When ScInYN3 (P3m1) is calculated with GW (G0W0@PBE), the calculated E_gap is 1.97 eV. Experimentally, CdF2 (cubic fluorite, Fm-3m) at ambient pressure has a band gap of 8.0 eV. We ran HSE06@PBE on fluorite CdF2 (Fm-3m) (pressurized to 5 GPa) and found that its calculated E_gap is 5.25 eV. As measured, BaS (Fm-3m) at ambient pressure has a band gap of 3.81 eV (an indirect gap, at an unstated temperature). We ran WC on rock-salt BaS (pressurized to 4 GPa) and found that its calculated E_gap is 1.90 eV. In experiments on unstrained AgInO2 (α, delafossite, R-3m), the band gap is 1.9 eV. When delafossite AgInO2 (R-3m) (+3% biaxial strain in the (0001) plane) is calculated with HSE06@PBE, the calculated E_gap is 1.50 eV. We ran AM05 on TiWN2 (P-6m2) and found that its calculated E_gap is 0.00 eV. We ran DFT-PBEsol on ScAlAs2 (P3m1) and found that its calculated E_gap is 1.46 eV. When antifluorite Na2Se (Fm-3m) (+3% [001] uniaxial strain, lateral dimensions fixed) is calculated with rSCAN, the calculated E_gap is 2.49 eV. When ZrTa2C3 (I4/mmm) is calculated with DFT-PBE, the calculated E_gap is 0.00 eV.